DFT results

G₀W₀@r2SCAN gives monoclinic FeSbSe in P2₁/c, No. 14 (start: r²SCAN) a least direct gap by G0W0 from r2SCAN of 0.85 eV and an excess of the least direct gap over the band gap by G0W0 from r2SCAN of 0.02 eV.
r2SCAN, without spin-orbit coupling, over all directions gives tetragonal Mg₂ZnO₃ in I4/mmm, No. 139 a mean electron mass of 0.33 m_e.
r2SCAN+rVV10 predicts that KHf4S8 in R-3m has a net moment of 0.0 μB/atom.
r2SCAN+rVV10 gives orthorhombic TbRhCd₂ in Cmcm, No. 63 a bulk modulus of 93 GPa.
DFT (r2SCAN) gives the (11-20) surface of Cu10Sn3 in P63/m a surface energy of 1.1 J/m2.
r2SCAN+U gives rhombohedral Sr₃MoO₆ in R3̄, No. 148 a density of 4.74 g/cm³ and an energy above competing phases of 27 meV/atom.
DFT (r2SCAN) gives hexagonal Co₃GaGe₂ in P6/mmm, No. 191 an energy of formation of -0.1 eV/atom.
DFT (r2SCAN) predicts that TiOF in P21/c (remark: the magnetic order is undecided) has a largest atomic moment of 0.68 μB, a magnetisation of 0.34 T, a size of the spin polarisation at Fermi level of 100 % and a lead of parallel spins over the best other order of 2 meV per magnetic atom.
optB86b-vdW gives SnS3 in P21/m a density of 3.71 g/cm³ and an energy above competing phases of 103 meV/atom.
DFT (r2SCAN) predicts that IrIn3 in Pnma has a density of 10.66 g/cm³, an energy above competing phases of -24 meV/atom, a cohesive energy of 3.85 eV/atom and a states at Fermi level of 0.37 per eV per atom.
HSE06, as a correction to r2SCAN+rVV10 gives the (102) tetragonal YZnAsO surface in P4/nmm, No. 129 an ionisation energy by HSE06 of 4.39 eV and an electron affinity by HSE06 of 2.55 eV.
r2SCAN+rVV10 predicts that MoIn7Ga8Sb16 in I-42m has a largest atomic moment of 2.07 μB, a magnetisation of 0.03 T and a lead of parallel spins over the best other order of 6 meV per magnetic atom.
DFT (r2SCAN) gives the (0001) rhombohedral La₂Ni₇ surface an adsorption energy of H2O by r2SCAN of -0.74 eV, an adsorption energy of NH3 by r2SCAN of -0.71 eV and an adsorption energy of H2O less that of NH3 by r2SCAN of -0.029 eV.
DFT (r2SCAN) predicts that a neutral nitrogen-site vacancy in rhombohedral Zr₄CuC₂N in R3̄m, No. 166 has a change of the net moment by a vacancy of 0.00 μB.
DFT (r2SCAN) predicts that the (102) monoclinic Ti₃VMo surface in C2/m, No. 12 has a surface energy of 2.2 J/m2.
r2SCAN+U gives tetragonal NaCuO in I4/mmm, No. 139 a volume of 15 Å³/atom. In experiments on NaCuO (I4/mmm), the volume is 15.27 Å³/atom (diffraction).
r2SCAN+rVV10 predicts that the (0001) hexagonal KZnP surface in P6₃/mmc, No. 194 (remark: may be polar) has a surface energy of 1.0 J/m2.
r2SCAN+rVV10 gives Gd4As3 in I-43d a largest atomic moment of 7.30 μB, a magnetisation of 2.13 T, a size of the spin polarisation at Fermi level of 22 % and a lead of parallel spins over the best other order of 81 meV per magnetic atom.
hybrid DFT (HSE06) predicts that rhombohedral TmBiO₃ in R3c, No. 161 has a density of 9.00 g/cm³ and an energy above competing phases of 44 meV/atom.
DFT (r2SCAN) predicts that kagome-staircase Mn₃V₂O₈ has a volume of 12 Å³/atom. In the lab, it shows a volume of 11.99 Å³/atom (diffraction).
hybrid DFT (HSE06) gives LuYO2(O2) in Cm a net moment of 0.0 μB/atom.
DFT (r2SCAN) predicts that the (021) orthorhombic VW surface in Cmmm, No. 65 has a surface energy of 3.5 J/m2.
r2SCAN+rVV10 gives the (311̄) monoclinic In₃Te₂Se₂ surface in C2/m, No. 12 a surface energy of 0.4 J/m2.
the study of a defect (r2SCAN, against HSE06's band edges) gives nickel in an interstitial position in orthorhombic Al₂SnO₅ in Cmcm, No. 63 a defect's formation energy in mid-gap, under the growth that favours it of 1.01 eV and an interstitial's formation energy in mid-gap, from its element of 1.01 eV.
r2SCAN, against HSE06's band edges predicts that chlorine in an interstitial position in moganite-type AlPO₄ has a defect's donor level, below the conduction-band bottom of 5.26 eV, a defect's acceptor level, above the valence-band top of 2.59 eV and a defect's deepest level, from the nearer band edge of 2.59 eV.
OFR2 predicts that L12 MnNi₃ in Pm3̄m, No. 221 has a density of 8.80 g/cm³ and a states at Fermi level of 0.70 per eV per atom.
r2SCAN+rVV10 gives the (111) monoclinic Na₂In₂GeSe₆ surface in Cc, No. 9 a surface energy of 0.4 J/m2.
r2SCAN+rVV10 predicts that SnTe in Pnma has a density of 6.35 g/cm³, an energy above competing phases of 13 meV/atom and a cohesive energy of 3.26 eV/atom. Experimentally, SnTe (Fm-3m) has a cohesive energy of 568 kJ/mol (heats of formation). Experimentally, SnTe (cubic, Fm-3m) has a density of 6.45 g/cm³.
DFT (r2SCAN) predicts that the (100) orthorhombic Zr₅Ge₂Sb₂ surface in Cmce, No. 64 has a surface energy of 0.9 J/m2.
r2SCANh gives triclinic Cd₇Si₈As₅P₁₂ in P1, No. 1 (NM calculation) an energy of formation of -0.2 eV/atom.
DFT (r2SCAN) gives the (110) orthorhombic CuHg₂BS₄ surface in Pmn2₁, No. 31 a surface energy of 0.2 J/m2.
DFT (r2SCAN) predicts that triclinic Al₉Sb₈N in P1, No. 1 has an energy of formation of -0.3 eV/atom.